Calculated properties

crystal	symmetry	case	method	remark	result	measured
calcium on a film of 3 MgS atomic layers on (110)-oriented GaP	-	-	our DFT code (r2SCAN)	-	electron SBH 1.17 eV	-
BaY2Ga6	P6/mmm	-	PBE	-	V/N 23.6 Å³/atom	-
LiZnVO4	Pna21	-	r2SCAN	-	mass density 3.45 g/cm³; energy relative to competing phases 27 meV/atom; cohesive energy (E_coh) 5.02 eV atom⁻¹	LiZnVO4 (spinel, Fd-3m): density = 4.34 g/cm³ (high-pressure spinel form, X-ray density)
orthorhombic PtGe	-	anion: Ge	r2SCAN	-	reaction energy for hydrolysis to GeH4 0.65 eV per H₂O	-
ErNi2Si2	P4/nmm	-	r2SCAN	-	mass density 7.87 g/cm³; energy relative to competing phases -72 meV/atom; DOS at E_F 0.49 per eV per atom	-
ThRu2P2	I4/mmm	-	r2SCAN	-	mass density 9.70 g/cm³; energy relative to competing phases 58 meV/atom; cohesive energy (E_coh) 6.14 eV atom⁻¹; DOS at E_F 0.49 per eV per atom	-
PdSO4	C2/c	P_S	the study of a defect (r2SCAN, against HSE06's band edges)	-	defect formation energy (DFE) with E_F at the center of the band gap, under defect-favoring growth conditions 0.63 eV	-
HgAsO3	P-31m	-	HSE06	-	calculated minimum direct energy gap 2.92 eV	-
Ni3GeTe2	P63/mmc	-	r2SCAN+rVV10	-	heat of formation -0.26 eV atom⁻¹	-
NaSrMgAg(0 0 1) surface	P4/nmm	-	PET-MAD, on a structure that it relaxed and DFT didn't	-	MLIP adsorption energy E_ads of H at the MLIP-relaxed geometry -0.33 eV; MLIP adsorption energy E_ads of N at the MLIP-relaxed geometry -0.20 eV; E_ads(H) − E_ads(N) (MLIP relaxation and energies) -0.13 eV	-
LiSb3O8	Cmmm	-	r2SCAN+rVV10	-	V/N 11.1 Å³/atom	LiSb3O8 (P21/c): volume = 11.20 Å³/atom (diffraction)
NaCaPd2P2	Pmc21	-	r2SCAN	-	mass density 4.80 g/cm³; energy relative to competing phases 45 meV/atom; cohesive energy (E_coh) 3.84 eV atom⁻¹; DOS at E_F 0.53 per eV per atom	-
KRaBaPt	P3m1	-	PBEsol	-	mass density 4.90 g/cm³; DOS at E_F 0.54 per eV per atom	-
Ag-doped SnSe (10^18.5 cm⁻³) grown at 360 °C with an anion share of 1	-	-	VASP (PBEsol with hybrid band edges)	in holes, at the solubility limit	base-10 logarithm of the doping limit per cm³ 18.55	-
alpha-NaMnO2	C2/m	V_O^{0}	r2SCAN+U	-	change in net spin moment caused by a single vacancy 0.00 μB	-
RaAuAs(1 0 0) surface	Cmcm	-	r2SCAN+rVV10	-	ionization potential (IP) 3.67 eV	-
BaCuN(1 1 0) surface	I4/mmm	-	r2SCAN+rVV10	-	work function φ 1.82 eV	-
BaSn2H	P3m1	-	r2SCAN+rVV10	-	net spin moment 0.00 μB per atom	-
SrCdClF3	P4/nmm	-	r2SCAN+rVV10	-	mass density 5.08 g/cm³; cohesive energy (E_coh) 4.29 eV atom⁻¹	-
GaN: GaN with 2 Mg added, and 2 Ga and 1 N removed, in charge state −1, structure d4ff64	-	-	r2SCAN	-	energy relative to the starting structure -0.89 eV	-
Rb2Yb5Si12	P-4m2	no spin	r2SCAN+rVV10	-	heat of formation -0.45 eV atom⁻¹	-
RbGeI3	Pna21	-	r2SCAN+rVV10	-	V/N 40.6 Å³/atom	RbGeI3 (Pm-3m): volume = 43.07 Å³/atom (diffraction)
spinel MgAl2S4	-	-	HSE06	-	calculated VBM–CBM gap 3.50 eV	MgAl2S4 (Pnma): band gap = 4.14 eV (single crystal, 300 K, optical energy gap)
KLi2Sb	P63/mmc	H_i	the study of a defect (r2SCAN, against HSE06's band edges)	-	defect formation energy (DFE) with E_F at the center of the band gap, under defect-favoring growth conditions 0.80 eV	-